Simulation summary

NaSi6N4 (Cc)
functional: DFT-HSE06
theoretical bandgap energy: 1.52 eV

C8 Hf2 Sc6 W1 (Cm, #8)
functional: DFT-r2SCAN
volume per atom: 13.3 Å^3/atom

S2 Sb2 Se1 (C2/m, #12)
functional: r2SCAN+rVV10
volume per atom: 27.1 Å^3/atom

Al2 B8 Ta1 V1 (Pmma, #51)
functional: DFT-r2SCAN
volume per atom: 8.5 Å^3/atom

Ca1 Hf1 O6 Sr3 (R-3c, #167), (12-32) facet
functional: DFT-r2SCAN
specific surface energy: 1.16 J m-2

MoO2 (P63/mmc)
functional: HSE06+D3
magnetic moment per atom: 0.00 μ_B/atom

Hf4Ta12InSe7 (P4mm)
functional: r2SCAN+rVV10
theoretical bandgap energy: 0.00 eV

Be1 Hg22 Mg8 Rh1 Se32 (P1, #1)
functional: r2SCAN+rVV10
volume per atom: 27.6 Å^3/atom

Ga1 Tb2 Tc3 (P6_3/mmc, #194)
functional: DFT-r2SCAN
formation enthalpy: -0.37 eV atom⁻¹

Lu1 Ni4 Si1 (Cmmm, #65)
functional: DFT-r2SCAN
D_calc: 9.36 g/cm3
energy relative to competing phases: -37 meV atom⁻¹
cohesive energy of the solid: 5.20 eV atom⁻¹
D(EF): 0.57 per eV per atom

Cu1 Ge1 P1 Se1 (R3m, #160)
functional: DFT-r2SCAN
D_calc: 5.02 g/cm3
cohesive energy of the solid: 3.62 eV atom⁻¹
D(EF): 0.119 per eV per atom

Al2 Ga1 Sb3 (I-4m2, #119)
functional: DFT-r2SCAN
formation enthalpy: -0.26 eV atom⁻¹

Co8 Ir1 (I4/mmm, #139)
functional: DFT-r2SCAN
bulk modulus B0: 213 GPa

Br4 F2 Hf3 Mo4 N6 S8 Zr3 (P1, #1), point defect P(S)
functional: the study of a defect (r2SCAN+rVV10, against HSE06's band edges)
mid-gap defect formation energy in the most favourable chemical-potential limit: 2.47 eV

YBiO3 (Ibca), no spin
functional: DFT-r2SCAN
formation enthalpy: -2.52 eV atom⁻¹

spinel Lu2CdSe4
functional: DD-r2SCANH with spin-orbit coupling
theoretical bandgap energy: 1.75 eV

Ba1 O8 Si3 Sr1 (P2_1/c, #14)
functional: DFT-r2SCAN
formation enthalpy: -3.19 eV atom⁻¹

C3 Hf2 Pb2 Y2 (P-3m1, #164), no spin
functional: DFT-r2SCAN
formation enthalpy: -0.65 eV atom⁻¹

Ba3 O5 V1 (I4/mcm, #140)
functional: r2SCAN+U
remark: the magnetic order is undecided
magnetic moment per atom: 0.00 μ_B/atom

Ag2 Ge1 Hg1 Te4 (P-42m, #111)
functional: r2SCAN+rVV10
volume per atom: 31.8 Å^3/atom

Cr3 Mo2 O12 (Pbcn, #60), (100) facet
functional: DFT-r2SCAN
specific surface energy: 0.69 J m-2

Cd1 Mg1 S2 (R-3m, #166)
functional: DFT-HSE06
theoretical bandgap energy: 2.43 eV

O6 V1 W2 (P4_2/mnm, #136), (110) facet
functional: DFT-r2SCAN
specific surface energy: 1.29 J m-2

O4 W1 Yb1 (Pbcn, #60)
functional: DFT-r2SCAN
site magnetic moment (max.): 0.20 μB
μ0M: 0.00 T
ferromagnetic stabilization energy relative to the lowest competing magnetic order: 2 meV per magnetic atom

Pb1 Pt6 Sn1 (I4/mmm, #139)
functional: DFT-r2SCAN
D_calc: 16.77 g/cm3
cohesive energy of the solid: 5.22 eV atom⁻¹
D(EF): 0.78 per eV per atom

Al6 Cd5 Cu6 Pt1 S18 (Cm, #8)
functional: r2SCANh
volume per atom: 20.3 Å^3/atom

As2 Ba3 Ca2 Te2 (R-3m, #166)
functional: DFT-HSE06
theoretical smallest direct band-gap energy Eg,dir: 2.29 eV
theoretical band gap with SOC: 1.98 eV

Y2CoMnO6 (P21/c)
functional: DFT-HSE06
static relative permittivity: 17.9
experimental value: static permittivity = 16 (polycrystal, infrared reflectivity)

Ag2 P1 Pt3 (P4_332, #212)
functional: RPBE
remark: +0.19 eV on another face
*OH adsorption energy ΔE from RPBE: -0.17 eV

Au1 Rh1 Zn2 (Fm-3m, #225)
functional: DFT-r2SCAN
volume per atom: 14.3 Å^3/atom

D019 trititanium aluminide
functional: DFT-r2SCAN
volume per atom: 16.6 Å^3/atom
experimental value: volume = 16.72 Å³/atom (300 K, diffraction)

Ba2ZnTaO6 (Fm-3m), (311) surface
functional: DFT-r2SCAN
specific surface energy: 0.78 J m-2